DFT results

- zinc blende scandium monophosphide: PBEsol (remark: without LO-TO splitting) highest optical phonon frequency at Γ 321 cm⁻¹
- V$_2$CdGeO$_6$ [R3, No. 146]: SevenNet-l3i5 (machine-learned potential) (remark: without LO-TO splitting) highest optical phonon frequency at Γ 674 cm⁻¹
- ordered W$_{0.5}$Mo$_{0.5}$S$_2$ [P$\bar{6}$m2, No. 187]: GFN1-xTB (tight binding) (remark: doubtful: it relaxed to a cell whose proportions differ from the given one's by over 8%; without LO-TO splitting) highest optical phonon frequency at Γ 445 cm⁻¹
- ordered Sn$_{0.25}$Ge$_{0.5}$Si$_{0.25}$O$_2$ [P2, No. 3]: SevenNet-l3i5 (machine-learned potential) (remark: without LO-TO splitting) highest optical phonon frequency at Γ 773 cm⁻¹
- AlB2-type NbB2 [P6/mmm], +2% uniaxial strain along [0001]: r2SCAN (remark: without LO-TO splitting) highest optical phonon frequency at Γ 809 cm⁻¹
- tantalum(IV) oxide, ultrathin sheet: PBEsol (remark: without LO-TO splitting) highest optical phonon frequency at Γ 612 cm⁻¹
- ordered CuCl$_{0.75}$Br$_{0.25}$ [P3m1, No. 156]: PET-MAD-S 1.6 (machine-learned potential) (remark: without LO-TO splitting) highest optical phonon frequency at Γ 261 cm⁻¹
- HfZrN2 [P-3m1]: SevenNet-0 (machine-learned potential) (remark: without LO-TO splitting) highest optical phonon frequency at Γ 622 cm⁻¹
- Ti$_2$PbCaO$_6$ [P4mm, No. 99], at 7.5 GPa: PBE (remark: without LO-TO splitting) highest optical phonon frequency at Γ 825 cm⁻¹
- ordered Ta$_{0.5}$Nb$_{0.5}$P [Pm, No. 6]: PET-OMAD-S (machine-learned potential) (remark: without LO-TO splitting) highest optical phonon frequency at Γ 423 cm⁻¹
- CoAu3 [Pm-3m]: PBEsol (remark: not the ground state; without LO-TO splitting) highest optical phonon frequency at Γ 170 cm⁻¹
- ordered Al$_{0.5}$Ga$_{0.5}$CuO$_2$ [P$\bar{3}$m1, No. 164]: MACE-MPA-0 (machine-learned potential) (remark: without LO-TO splitting) highest optical phonon frequency at Γ 724 cm⁻¹
- InAgNi [P3m1, No. 156]: SevenNet-l3i5 (machine-learned potential) (remark: without LO-TO splitting) highest optical phonon frequency at Γ 251 cm⁻¹
- wurtzite AlN [P63mc]: SevenNet-0 (machine-learned potential) (remark: without LO-TO splitting) highest optical phonon frequency at Γ 671 cm⁻¹; vs experiment: AlN (F-43m): highest zone-centre phonon 646 cm⁻¹ (film, infrared spectroscopic ellipsometry)
- β-tin germanium [I4$_1$/amd, No. 141]: PET-OMAD-S (machine-learned potential) (remark: without LO-TO splitting) highest optical phonon frequency at Γ 172 cm⁻¹; vs experiment: Ge (Fd-3m): highest zone-centre phonon 301 cm⁻¹ (Raman spectroscopy)
- ordered WGe$_{0.8}$Si$_{1.2}$ [Cm, No. 8]: MACE-MPA-0 (machine-learned potential) (remark: without LO-TO splitting) highest optical phonon frequency at Γ 371 cm⁻¹